DFT results

Formula; Space group; Case; Method; Remark; Result; measured
Bi2Al2Te3S3; Pm, no. 6; -; HSE06+D3; -; calculated band gap 0.9 eV; -
Pt2CoPdNi4Si4; Amm2, no. 38; -0.5% (001) biaxial strain; r2SCAN; -; "a 3.470 Å; unit-cell edge length b 6.955 Å; lattice constant c 12.07 Å; theoretical density 10.29 g/cm3; nearest-neighbor distance averaged over all atoms 2.293 Å; shortest bond length from Pt to its first coordination sphere 2.341 Å"; -
W2Se; C2/m; -; PET-OMat-S (machine-learned potential); -; cell volume per atom 18 Å3/atom; -
ScBi3Sb2Te9; P3m1, no. 156; uniaxial [11-20] strain of -0.5%; HSE06+D3; -; "a 4.295 Å; lattice constant c 31.04 Å; theoretical density 6.933 g/cm3; nearest-neighbor distance averaged over all atoms 3.013 Å; shortest bond length from Te to its first coordination sphere 2.867 Å; longest Te bond length in the first coordination shell 3.283 Å"; -
MnBSbO; Pmc2_1, no. 26; at the lattice parameters of MnBAsO; HSE06; -; calculated band gap 0.0 eV; -
CClN; Pmmn, no. 59; pressure: 4.5 GPa; r²SCAN+D3(BJ); -; cell volume per atom 15 Å3/atom; CClN (Pmmn) at ambient pressure: volume = 21.63 Å³/atom (diffraction)
Mg4Hg2STe5; P3m1, no. 156; -; PBEsol; -; E_form -0.6 eV per atom; -
intermetallic PdAu2In6; C2/m, no. 12; C2/m configuration; PBEsol; -; "average DOS within approximately ±0.4 eV of the Fermi level 0.343 states/eV per atom; energy relative to the Immm ordering -0.354 meV per atom"; -
β-dichromium nitride; P-31m, no. 162; -; PBEsol; -; "elastic stiffness constant C33 446.8 GPa; elastic stiffness constant C44 183.2 GPa; νH 0.286; speed of sound (longitudinal, polycrystalline) 8.667 km/s; transverse wave speed cT in a polycrystalline solid 4.741 km/s; elastic Debye temperature θD 747.3 K"; -
Sr3Ta2TiO9 (strontium tantalum titanium oxide); P-3m1, no. 164; uniaxial [11-20] strain of -1.6%; LDA; -; cell volume per atom 12 Å3/atom; -
Ni4N3; I4/mmm; -; RPA@PBEsol; doubtful: it includes the strain energy of another functional's geometry; E_form 0.5 eV per atom; -
2H delafossite YCuO2; -; -1.5% (0001) biaxial strain; mBJ; -; median optical transition energy E_med 7.189 eV; -
intermetallic MnCuCoAl; F-43m, no. 216; -; HSE06; -; magnetization M 1.5 μB per atom; -
Y2ScAlN4 (yttrium scandium aluminum nitride); Pmm2, no. 25; -; PET-OMat-S (machine-learned potential); -; E_form -1.5 eV per atom; -
Mo3Se4Te2; P3m1, no. 156; pressure: 1 GPa; TASK; -; calculated minimum direct band gap 0.739 eV; -
Cr5Ge3C; P63/mcm; -3.6% uniaxial strain along [0001]; MVS; -; magnetization M 0.8 μB per atom; -
SnCdZn5O7 (tin cadmium zinc oxide); R3m, no. 160; -; MACE-MPA-0 (machine-learned potential); without LO-TO splitting; highest phonon wavenumber at q = 0 (without LO–TO splitting) 540 cm-1; -
ordered Mo3Sn0.5Si0.5; P4/mmm, no. 123; -; MS0; -; calculated band gap 0.0 eV; -
ScPdSn; P-62m; +1% uniaxial strain along [0001]; r2SCAN; -; "a 7.491 Å; lattice constant c 3.624 Å; theoretical density 7.640 g/cm3; nearest-neighbor distance averaged over all atoms 2.804 Å; shortest bond length from Pd to its first coordination sphere 2.736 Å; longest Pd bond length in the first coordination shell 2.944 Å"; unstrained ScPdSn (Fe2P type, P-62m): a = 7.471, c = 3.62 Å
intermetallic Y3Pd2Mg7; R-3m, no. 166; -; MACE-MPA-0 (machine-learned potential); -; cell volume per atom 23 Å3/atom; -
HfFe2B2 (hafnium iron boride); I4/mmm, no. 139; +1.5% biaxial strain parallel to (001), zero out-of-plane strain; MACE-MPA-0 (machine-learned potential); -; "energy difference ΔE with respect to the unstrained lattice 6.699 meV per atom; avg. in-plane stress (+ = tension) 6.617 GPa"; -
L12 TiPd3; -; uniaxial strain ∥ [111]: -3.6%, transverse dimensions constant; WC+SOC; -; calculated band gap 0.0 eV; -
Mo4CoGaS8 (molybdenum cobalt gallium sulfide); F-43m, no. 216; -; BEEF-vdW; -; magnetization M 0.1 μB per atom; -
cubic perovskite BTO; -; -; r²SCAN+D3(BJ)-ATM; without LO-TO splitting; highest phonon wavenumber at q = 0 (without LO–TO splitting) 474 cm-1; BaTiO3 (P4mm): highest zone-centre phonon = 519 cm⁻¹ (polycrystal, Raman)